First-principles data

Q: What does r2SCAN+U give for U(PO4)Cl [Cmcm] (remark: without LO-TO splitting)?
A: The highest zone-center phonon is 1091 cm-1.

Task: estimate the r2SCAN result for CuGeIrS₄ [Imma, #74] (remark: without LO-TO splitting).
Answer: highest zone-center phonon 418 cm-1

Q: What does r2SCAN give for double perovskite RuLa₂LiO₆ (remark: without LO-TO splitting)?
A: The highest zone-center phonon is 684 cm-1.

Task: estimate the r2SCAN result for colusite Cu₁₃Ge₃WS₁₆ (remark: without LO-TO splitting).
Answer: highest zone-center phonon 434 cm-1

Task: estimate the r2SCAN result for PtSr₂H₆ [Cmce, #64] (remark: without LO-TO splitting).
Answer: highest zone-center phonon 2056 cm-1

Q: What does r2SCAN give for SrCuSe₂O₆ [C2/c, #15] (remark: without LO-TO splitting)?
A: The highest zone-center phonon is 858 cm-1.

Task: estimate the r2SCAN result for Bi₃O₄F [P2/c, #13] (remark: without LO-TO splitting).
Answer: highest zone-center phonon 642 cm-1

Task: estimate the r2SCAN result for W₂LuCsO₈ [P2/c, #13] (remark: without LO-TO splitting).
Answer: highest zone-center phonon 981 cm-1

Q: What does r2SCAN give for HfCa₆O₈ [Fm3̄m, #225] (remark: without LO-TO splitting)?
A: The highest zone-center phonon is 617 cm-1.

Q: What does r2SCAN+U give for CoB₂O₄ [C2/c, #15] (remark: without LO-TO splitting)?
A: The highest zone-center phonon is 1124 cm-1.

Q: What does r2SCAN give for Al₃NaCs₂F₁₂ [R3̄m, #166] (remark: without LO-TO splitting)?
A: The highest zone-center phonon is 688 cm-1.

Task: estimate the r2SCAN result for InAuY [P6̄2m, #189] (remark: without LO-TO splitting).
Answer: highest zone-center phonon 171 cm-1

Q: What does r2SCAN give for avogadrite (KBF4) [Pnma] (remark: without LO-TO splitting)?
A: The highest zone-center phonon is 1165 cm-1.

Q: What does r2SCAN+rVV10 give for NbTeS4 [P-1] (remark: without LO-TO splitting)?
A: The highest zone-center phonon is 544 cm-1.

Q: What does r2SCAN give for Cr₃NiMg₂S₈ [R3̄m, #166] (remark: without LO-TO splitting)?
A: The highest zone-center phonon is 395 cm-1.

Task: estimate the r2SCAN+rVV10 result for IrAgCl₆ [C2, #5] (remark: without LO-TO splitting).
Answer: highest zone-center phonon 342 cm-1

Q: What does r2SCAN give for NbAlO₄ [Pbcn, #60] (remark: without LO-TO splitting)?
A: The highest zone-center phonon is 858 cm-1.

Task: estimate the r2SCAN result for TaTbO₄ [C2/c, #15] (remark: without LO-TO splitting).
Answer: highest zone-center phonon 821 cm-1

Task: estimate the r2SCAN result for Sr₂CuO₅C [I4/m, #87] (remark: without LO-TO splitting).
Answer: highest zone-center phonon 1492 cm-1

Task: estimate the r2SCAN+rVV10 result for CuGeS₃ [P2₁/m, #11] (remark: without LO-TO splitting).
Answer: highest zone-center phonon 450 cm-1

Task: estimate the r2SCAN result for IrAg₂LaO₆ [P2₁/c, #14] (remark: has imaginary modes; without LO-TO splitting).
Answer: highest zone-center phonon 713 cm-1

Task: estimate the r2SCAN+U result for mullite-type Fe₄Bi₂O₉ (remark: without LO-TO splitting).
Answer: highest zone-center phonon 821 cm-1
In experiments on Fe4Bi2O9 (Pbam), the highest zone-centre phonon is 812 cm⁻¹ (FTIR powder absorption).

Q: What does r2SCAN give for BaFeN2 [Cmce] (remark: without LO-TO splitting)?
A: The highest zone-center phonon is 781 cm-1.

Q: What does r2SCAN give for MoZnMg₂O₆ [R3, #146] (remark: without LO-TO splitting)?
A: The highest zone-center phonon is 812 cm-1.